Simulation summary

Within GGA-PBEsol, the cesium potassium uranium bromide CsKUBr6 in F-43m (under biaxial strain of +1% in the (111) plane) is found to have a maximum site-projected spin moment of 2.083 μ_B, a total energy per atom referenced to zero strain of 0.409 meV/atom and an average in-plane stress (tensile positive) of 0.212 GPa. TiSSe in C2 (C2 ordering) was studied in vdW-DF-cx (remark: doubtful: it includes the strain energy of another functional's geometry), where its E − E(I212121 ordering) equals 0.067 meV/atom. Within EAM (force field), Ti3MoAl2 in Cmmm (+1.5% biaxial strain in the (100) plane) is found to have a total energy per atom referenced to zero strain of 4.029 meV/atom and an average in-plane stress (tensile positive) of 2.360 GPa. Within GGA-PBEsol, the gold indium antimonide Au6InSb in Pmm2 (uniaxial strain ε = +1.5% along [100]) (remark: doubtful: the k-mesh, or the interpolation on it, may be too coarse) is found to have a DOS within ~0.2 eV of E_F of 0.301 states/eV per atom. the copper manganese iodide Cu2MnI4 in Fmm2 was studied in MACE-MPA-0+D3(BJ) (machine-learned potential), where its polycrystalline shear modulus in the Voigt-Reuss-Hill approximation equals 10.37 GPa, its Hill Young's modulus E_H equals 26.99 GPa, its highest Gamma-point phonon wavenumber of the calculated cell equals 186.6 cm-1, its ν (Hill average) equals 0.301, its longitudinal acoustic velocity (polycrystalline average) equals 2.598 km s⁻¹ and its polycrystalline transverse sound velocity equals 1.386 km s⁻¹. In3Al2Ga2N2As5 in Cm was studied in PET-OMat-S (machine-learned potential) (remark: without LO-TO splitting), where its top zone-centre optical mode equals 642 cm-1. the Mn-Ag-Al compound Mn2AgAl3 in P4/mmm (uniaxial strain ε = -1.5% along [001]) was studied in SCAN+rVV10, where its DOS within ~0.2 eV of E_F equals 0.434 states/eV per atom, its electron spin polarization in an energy window around E_F equals -23.54 % and its maximum site-projected spin moment equals 2.569 μ_B. RhC6N6H3 in P-31m (+2.4% biaxial strain in the (0001) plane, other dimensions held) was studied in rVV10, where its total energy per atom referenced to zero strain equals 4.062 meV/atom and its average in-plane stress (tensile positive) equals 1.968 GPa. the molybdenum cobalt silicide MoCoSi in P4/nmm was studied in PBEsol+SOC, where its DOS within ~0.2 eV of E_F equals 0.661 states/eV per atom. the iron arsenide Fe3As in Pm-3m was studied in revTPSS, where its magnetic moment equals 1.95 μB/atom. the beryllium manganese oxide BeMnO2 in I-42d was studied in PBEsol+U (remark: not the ground state), where its magnetic moment equals 1.25 μB/atom. Within HSE03, C2CuN2Se2 in C2/m (at 2 GPa) (remark: doubtful) is found to have a maximum site-projected spin moment of 0.364 μ_B. Within TM, the Hf-Ta-Ru compound Hf2TaRu in P4/mmm is found to have a DOS within ~0.2 eV of E_F of 0.889 states/eV per atom and an average band velocity magnitude at E_F of 4.256 10⁵ m/s. the palladium germanide Pd2Ge3 in P6_3/mmc was studied in MS0, where its volume equals 17.1 Å³ per atom. When Ba2MgWO6 (Fm-3m) is measured, a = 8.098 Å. cubic double perovskite barium magnesium tungstate was studied in GGA-PBEsol, where its density ρ equals 7.309 g/cm^3, its mean nearest-neighbor separation equals 2.135 angstrom, its a-axis lattice constant equals 8.072 angstrom and its ⟨d_NN⟩ (Mg site, 6-fold coordination) equals 2.102 angstrom. Within r²SCAN, Hg4Zn2SeTe5 in Cm is found to have a formation enthalpy of -0.31 eV per atom. Bi6S2Te7 in C2/m was studied in GGA-PBEsol, where its formation enthalpy equals -0.23 eV per atom. Within SevenNet-l3i5 (machine-learned potential), the sodium lithium tantalum oxide NaLi3Ta4O12 in Im-3 is found to have a longitudinal acoustic velocity (polycrystalline average) of 5.981 km s⁻¹, a polycrystalline transverse sound velocity of 3.643 km s⁻¹ and an elastic Debye temperature θ_D of 535.7 K. When Ag2Se (P212121) is measured, the volume is 19.86 Å³/atom (290 K, diffraction). Within AM05, silver selenide in Pn-3m is found to have a volume of 30.9 Å³ per atom. magnesium pyrovanadate in P-1 was studied in HSE06+BSE, where its binding energy of the first direct exciton equals 1.895 eV and its optical gap (lowest bright exciton) equals 2.919 eV. Within PET-OMat-S (machine-learned potential), LaCoAl6 in P4/mmm is found to have a volume of 18.7 Å³ per atom. Within r²SCAN, Ga4SnSb2Te in Fmm2 (under biaxial strain of +2.4% in the (001) plane) is found to have a volume of 30.2 Å³ per atom. Within HSEsol, Ta4InSnC2 in P-6m2 is found to have a volume of 15.2 Å³ per atom. Within HLE16, Sb4SSeTe4 in Cm is found to have a calculated energy gap of 0.73 eV. the rubidium lead iodide Rb2PbI4 in C2/m was studied in GGA-PBEsol, where its volume equals 43.8 Å³ per atom. Within GGA-PBEsol, BaVF6 in R-3 is found to have a magnetic moment of 0.12 μB/atom. Within r²SCAN, the Ni-Pd-In compound Ni7PdIn4 in P-6m2 is found to have a density ρ of 9.532 g/cm^3, a mean nearest-neighbor separation of 2.519 angstrom, an a-axis lattice constant of 4.325 angstrom, a lattice parameter c of 10.50 angstrom and a ⟨d_NN⟩ (Pd site, 11-fold coordination) of 2.731 angstrom. Ba5Ga5Sn in P-6m2 (+1.2% biaxial strain in the (0001) plane) was studied in PET-OMat-S (machine-learned potential), where its volume equals 32.6 Å³ per atom. ScGe2SbTe5 in P3m1 was studied in r2SCAN+rVV10, where its a-axis lattice constant equals 4.204 angstrom, its lattice parameter c equals 17.10 angstrom, its density ρ equals 6.029 g/cm^3, its mean nearest-neighbor separation equals 2.922 angstrom, its d_min(Sc–first shell) equals 2.877 angstrom and its distance from Sc to its farthest first-shell neighbor equals 3.028 angstrom. Within GGA-PBEsol, Sn3SeTe2 in P-3m1 is found to have a polycrystalline shear modulus in the Voigt-Reuss-Hill approximation of 30.70 GPa, a Hill Young's modulus E_H of 76.33 GPa, a ν (Hill average) of 0.243, a longitudinal acoustic velocity (polycrystalline average) of 3.732 km s⁻¹, a polycrystalline transverse sound velocity of 2.173 km s⁻¹ and an elastic Debye temperature θ_D of 232.6 K. Within r²SCAN, HfZrGe2O8 in Pm is found to have a formation enthalpy of -2.74 eV per atom. Ru2CoAgAl6 in Amm2 (at 10 GPa) was studied in GGA-PBEsol, where its volume equals 13.0 Å³ per atom.